Calculated properties

With GGA-PBEsol, we obtain for Zr3ON (R32, No. 155) a volume per atom of 14.1 Å3/atom. Calculations on Bi2Mg6N (Fm-3m, No. 225) with MS0 yield a volume per atom of 20.4 Å3/atom. With GGA-PBEsol, we obtain for HfTiOS (P63mc) a volume per atom of 12.8 Å3/atom. Calculations on SnNiTe2 (R-3m, No. 166) with MACE-MPA-0 (machine-learned potential) yield a volume per atom of 24.3 Å3/atom. Calculations on Mo4PdSi5 (P4/mmm) with GGA-PBEsol yield a volume per atom of 13.8 Å3/atom. With r²SCAN+D3(BJ), we obtain for potassium aluminate (KAlO2) (I-42d, No. 122) a volume per atom of 14.1 Å3/atom. Measurements on KAlO2 (Pbca) find a volume of 14.35 Å³/atom (diffraction). Calculations on gamma-TiAl (P4/mmm) with HSE06 hybrid DFT yield a volume per atom of 16.0 Å3/atom. Calculations on PbSi2CGe2 (P3m1, No. 156) (+3% biaxial strain in the (11-20) plane) with PET-OMat-S (machine-learned potential) yield a volume per atom of 22.0 Å3/atom. Calculations on L10 PtCr with HSE06 hybrid DFT yield a volume per atom of 14.9 Å3/atom. With PET-OMat-S (machine-learned potential), we obtain for Zn2CdMgTe4 (P-4m2, No. 115) a volume per atom of 32.4 Å3/atom. Calculations on A15 SnZr3 with r²SCAN-L yield a volume per atom of 22.4 Å3/atom. In the lab, it shows a volume of 22.31 Å³/atom (diffraction). Calculations on Rb2SCl4I2 (I4/mmm) with r²SCAN+D4 yield a volume per atom of 31.5 Å3/atom. With r²SCAN+SOC, we obtain for Cs3RbLi2P2 (Pm) a volume per atom of 34.6 Å3/atom. Calculations on AlB3P4 (R3m, No. 160) with r2SCAN meta-GGA yield a volume per atom of 13.7 Å3/atom. With BEEF-vdW, we obtain for TaWSe3S (Pm) a volume per atom of 22.1 Å3/atom. With GFN1-xTB (tight binding), we obtain for aluminum arsenide (AlAs) (-1.5% uniaxial strain along [110]) a volume per atom of 21.6 Å3/atom. Measurements on unstrained AlAs (F-43m) find a volume of 22.67 Å³/atom (diffraction).